Simulation summary

Compound & Symmetry & System & Theory & Remark & Result & lab value \\
\hline
Mg3PtAl3Si2 & P-62m & - & GGA-PBEsol & - & lowest optical phonon frequency at Γ (imaginary shown as negative) 133.7 cm-1; phonon-induced electrical resistivity parallel to the basal plane at room temperature 13.71 uOhm cm; c-axis ρ_e-ph at room temperature 8.505 uOhm cm; electron-phonon interaction constant lambda 0.193; electron MFP at room temperature 20.63 nm & - \\
Cl2K3N4Na & Cm & - & LDA & - & near-Fermi-level density of states (DOS, window half-width ≈ 0.4 eV) 0.424 states/eV per atom; energy of mixing ΔE_mix (reference states: K2N2Cl and Na2N2Cl, both in space group C2/m) 11.19 meV/atom & - \\
Sc2WB6 & P6/mmm & - & LDA (VWN) & - & calculated bandgap 0.00 eV & - \\
Cd2TiO4 & C2/m & - & r²SCAN & - & ρ 6.641 g/cm3; average nearest-neighbor distance 2.020 Å; lattice parameter a 10.68 Å; length of lattice vector b 3.105 Å; c-axis lattice parameter 5.739 Å; β angle of the conventional unit cell 117.8 degrees & - \\
MgNbCu4 & F-43m & - & PET-MAD-S 1.6 (machine-learned potential) & - & incompressibility 139 GPa & - \\
Sc3InN4 (scandium indium nitride) & I4/mmm & +2% uniaxial strain along [001] & PBEsol on HSE06 bands with spin–orbit coupling & - & directionally averaged electron mobility at room temperature 348.4 cm2/V·s; μ_e along the stress axis at room temperature 62.78 cm2/V·s; μ_n (⊥ stress, avg., 300 K) 491.1 cm2/V·s; direction-averaged hole drift mobility at room temperature 138.4 cm2/V·s; hole mobility parallel to the applied stress at room temperature 0.636 cm2/V·s; average hole mobility perpendicular to the stress at room temperature 207.3 cm2/V·s & - \\
SrNi2Al3 & P6/mmm & - & r²SCAN+rVV10 & - & calculated bandgap 0.00 eV & - \\
intermetallic Ba2Zn & Amm2 & on the lattice of Ba2Au & r²SCAN & - & average nearest-neighbor distance 3.381 Å; mean Zn-site bond distance (CN = 7) 3.397 Å & - \\
VNb2 & Cmmm & - & HSE & - & lowest optical phonon frequency at Γ (imaginary shown as negative) 106.5 cm-1 & - \\
Bi2AlGaO6 (bismuth aluminum gallium oxide) & Cm & - & LDA & - & conduction-band effective mass 0.36 m0 & - \\
LiRh6Si4 (lithium rhodium silicide) & P-6m2 & - & r²SCAN & - & volume 14.0 A^3/atom & - \\
HfMoN2 (hafnium molybdenum nitride) & P-6 & - & r²SCAN & - & phonon-induced electrical resistivity parallel to the basal plane at room temperature 44.80 uOhm cm; c-axis ρ_e-ph at room temperature 42.96 uOhm cm; electron-phonon interaction constant lambda 0.224; electron MFP at room temperature 9.181 nm & - \\
intermetallic Sc2Au2CuAg & I4/mmm & - & LDA (VWN) & doubtful: it includes the strain energy of another functional's geometry & energy of mixing ΔE_mix (reference states: ScAuAg and ScAuCu, both in space group P4/mmm) 13.35 meV/atom & - \\
LiCuSi4P6 & Cm & - & r²SCAN+rVV10 & - & volume 18.2 A^3/atom & - \\
HfSeTe & P3m1 & +2% biaxial strain in the (0001) plane & rVV10 & - & strain energy 6.305 meV/atom; mean in-plane stress σ_∥ (positive = tensile) 1.824 GPa & - \\
Au3TaTe4 (gold tantalum telluride) & P-43m & - & SCAN & - & volume 29.5 A^3/atom & - \\
B2Ga3P5 & Imm2 & - & r²SCAN & - & harmonic mean of the directional hole effective masses 0.368 m0; highest Gamma-point phonon wavenumber of the calculated cell 693.0 cm-1 & - \\
Ba2Sn3O8 (barium tin oxide) & C2/m & -1.5% biaxial strain in the (001) plane & SevenNet-l3i5 (machine-learned potential) & - & lowest optical phonon frequency at Γ (imaginary shown as negative) 89.64 cm-1 & - \\
As3Cd3GaIn2S3 & Cm & - & MACE-MPA-0 (machine-learned potential) & - & lowest optical phonon frequency at Γ (imaginary shown as negative) 46.02 cm-1 & - \\
iron orthoniobate & F222 & - & rev-vdW-DF2 & doubtful: it includes the strain energy of another functional's geometry & enthalpy of formation -2.11 eV atom⁻¹ & - \\
orthorhombic silicon disulfide & - & +3% uniaxial strain along [100] & HSE06+D3 & - & volume 26.4 A^3/atom & unstrained SiS2 (Ibam): volume 24.65 Å³/atom (diffraction) \\
intermetallic Ba2ZnAu & P3m1 & - & MACE-MPA-0 (machine-learned potential) & - & incompressibility 14 GPa & - \\
La2AlGaO6 (lanthanum aluminum gallium oxide) & R-3 & - & GGA-PBEsol & - & conduction-band effective mass 1.48 m0 & - \\
intermetallic Ca2GaAl & R3m & - & HISS & - & calculated bandgap 0.00 eV & - \\